Calculated properties

IrSi (1 1 0) surface (P2₁3, No. 198)
functional: DFT (r2SCAN)
E_vac − EF: 4.98 eV
measured: IrSi (Pnma): work function 5.08 eV (photoemission in UHV)

Pd₈BiS (0 0 1) surface (I4/mmm, No. 139)
functional: r2SCAN+rVV10
E_vac − EF: 5.25 eV